First-principles data

formula	space group	system	theory	remark	result	experimental value
Y2SSe2	Immm	-	DFT (r2SCAN)	-	calculated smallest direct gap 1.939 eV	-
Ag2Bi2S3Se	C2	on the lattice of Ag2Tl2S3Se	hybrid DFT (HSE06)	-	calculated smallest direct gap 1.207 eV	-
2H-molybdenum(IV) telluride	P6_3/mmc	shear strain of +1.2% between the [11-20] and [0001] directions	HISS+SOC	-	calculated smallest direct gap 1.247 eV	MoTe2 (P63/mmc): smallest direct gap = 1.06 eV (roughly, as the A exciton's energy, at an unstated temperature, by spectroscopic ellipsometry, on exfoliated multilayer flakes)
Mg2BaCs2S4	C2/m	-	DFT (PBEsol)	-	calculated smallest direct gap 2.523 eV	-
AlIn2GaN4	I-4	-	CAM-B3LYP	-	calculated smallest direct gap 4.960 eV	-
POFCl2	P2_1/c	under 6 GPa	rVV10	-	calculated smallest direct gap 5.008 eV	-
NaAlTe2	R-3m	-	hybrid DFT (HSE06)	-	calculated smallest direct gap 1.390 eV	-
indium orthotantalate (InTaO4)	Cmmm	uniaxially strained by +2% along [100]	DD-RSH-CAM	-	calculated smallest direct gap 4.892 eV	-
LiSbO2	C2/c	-	hybrid DFT (HSE06)	-	calculated smallest direct gap 3.559 eV	-
SnAg3F7	Cm	under 8 GPa	DD-PBE0	-	calculated smallest direct gap 3.773 eV	-
t-hafnium(IV) oxide	-	(100)-plane biaxial strain: +2.4%	hybrid DFT (HSE06)	-	calculated smallest direct gap 6.341 eV; energy relative to the unstrained cell 10.20 meV/atom; mean in-plane stress, positive in tension 6.077 GPa	unstrained HfO2 (monoclinic, P21/c): smallest direct gap = 5.61 eV (powder, 300 K, diffuse reflectance)
half-Heusler FeTiTe	-	-	GW (G₀W₀@r2SCAN)	-	calculated smallest direct gap 1.394 eV	-
Pb3Sn2SeTe4	I4mm	+2.4% uniaxial strain along [100], other dimensions held	hybrid DFT (HSE06)	-	calculated smallest direct gap 0.627 eV; energy relative to the unstrained cell 4.448 meV/atom; uniaxial stress, positive in tension 1.750 GPa	-
Al4SbAsBi2	I-4	same cell size and shape as Ga4SbAsBi2	DFT (PBEsol)	-	calculated smallest direct gap 0.513 eV	-
ordered GaAs0.5Sb0.5	P3m1	-	hybrid DFT (HSE06)	-	calculated smallest direct gap 0.175 eV	GaAs0.5Sb0.5 (alloy, F-43m): band gap = 0.81 eV
LuSr2SbO6	C2/m	same cell size and shape as Sr2LuBiO6	r2SCAN0	-	calculated smallest direct gap 6.175 eV	-
ordered GeS0.5Te0.5	Cm	(100)-plane biaxial strain: +0.5%	hybrid DFT (HSE06)	-	calculated smallest direct gap 1.087 eV; energy relative to the unstrained cell 0.283 meV/atom; mean in-plane stress, positive in tension 0.415 GPa	-
AgSrAsO4	Cmcm	-	hybrid DFT (HSE06)	-	calculated smallest direct gap 4.109 eV	-
Al2GaN3	P4/nmm	under 10 GPa	hybrid DFT (HSE06)	-	calculated smallest direct gap 4.200 eV	Al2GaN3 (alloy, P63mc): band gap = 4.87 eV (film, optical transmittance and reflectance)
Cu2Lu2Sr2Se3S3	Cm	uniaxial strain ∥ [010]: +3%, transverse dimensions constant	DFT (PBEsol)	-	calculated smallest direct gap 1.304 eV	-
Sr2RaSe3	P-3m1	(11-20) biaxial strain, ε_∥ = +2%, ε_⊥ = 0	rev-vdW-DF2	-	calculated smallest direct gap 2.350 eV	-
B4PAsSb2	I-42m	-1.5% biaxial strain in the (001) plane	DFT (r2SCAN)	-	calculated smallest direct gap 0.971 eV	-
CdBa2O3	Immm	-	mBJ	-	calculated smallest direct gap 3.529 eV	-
MgZn5S4Se2	P3m1	+1% biaxial strain in the (0001) plane	hybrid DFT (HSE06)	-	calculated smallest direct gap 2.764 eV	-
Rb2SBr4	I4/mmm	-	evGW0@PBEsol	-	calculated smallest direct gap 4.531 eV	-
scheelite-type calcium molybdenum oxide	I4_1/a	uniaxially strained by -1.5% along [110]	DFT (PBEsol)	-	calculated smallest direct gap 3.334 eV	unstrained CaMoO4 (tetragonal scheelite, I41/a): band gap = 4.5 eV (single crystal, optical absorption)
Cu2YLaS4	P-3m1	-	hybrid DFT (HSE06)	-	calculated smallest direct gap 3.417 eV	-
YSI	Pmmn	-	rev-vdW-DF2	-	calculated smallest direct gap 2.543 eV	-
In3GaAl2Sb6	Pmm2	-	DFT (LDA)	doubtful: the gap is so narrow that the bands may be crossed or inverted	calculated smallest direct gap 0.126 eV	-
GaKGeS4	I-4	-	hybrid DFT (HSE06)	-	calculated smallest direct gap 3.973 eV; shear modulus (Hill average) 14.09 GPa; Young's modulus (Hill average) 35.59 GPa; elastic constant C11 54.01 GPa; elastic constant C12 13.49 GPa; elastic constant C13 16.53 GPa	-
MgS	P42/mnm	-	hybrid DFT (HSE06)	-	calculated smallest direct gap 4.526 eV	-
In2GaAlP4	P3m1	-	M06-SX	-	calculated smallest direct gap 1.702 eV	-